Calculated properties

DFT-r2SCAN gives rhombohedral MgO$_{3}$Pt (space group R$\bar{3}$, rhombohedral) a volume of 11 A^3/atom.

r2SCAN+rVV10 gives tetragonal SiTiY (space group P4/nmm, tetragonal) a volume of 21 A^3/atom.

r2SCAN+rVV10 gives Sr2PbSbO6 (space group P21/c) a volume of 14 A^3/atom.

r2SCAN+U predicts that orthorhombic O$_{8}$V$_{2}$W (space group Pmmn, orthorhombic) has a volume of 13 A^3/atom.

r2SCAN+U predicts that rhombohedral FeO$_{2}$Pt (space group R$\bar{3}$m, rhombohedral) has a volume of 12 A^3/atom.

r2SCAN+rVV10 gives rhombohedral ordered Ba$_{0.2}$Ca$_{0.8}$Se (space group R$\bar{3}$m, rhombohedral) a volume of 28 A^3/atom.

DFT-r2SCAN gives cubic O$_{2}$Ti (space group Fd$\bar{3}$m, cubic) a volume of 24 A^3/atom. In experiments on O2Ti (P42/mnm), the volume is 10.40 Å³/atom (diffraction).

r2SCAN+U predicts that rhombohedral Mg$_{15}$Ni$_{14}$O$_{32}$ (space group R32, rhombohedral) has a volume of 9 A^3/atom.

DFT-r2SCAN predicts that Ti4VN4 (space group I4/m) has a volume of 10 A^3/atom.

r2SCAN+D4 gives r-BN a volume of 9 A^3/atom. In experiments on BN (F-43m), the volume is 5.91 Å³/atom (diffraction).

r2SCAN+rVV10 gives orthorhombic Ba$_{3}$PbTe$_{4}$ (space group Cmcm, orthorhombic) a volume of 41 A^3/atom.

DFT-r2SCAN predicts that tetragonal MgRu (space group P4/mmm, tetragonal) (no spin) has a volume of 15 A^3/atom.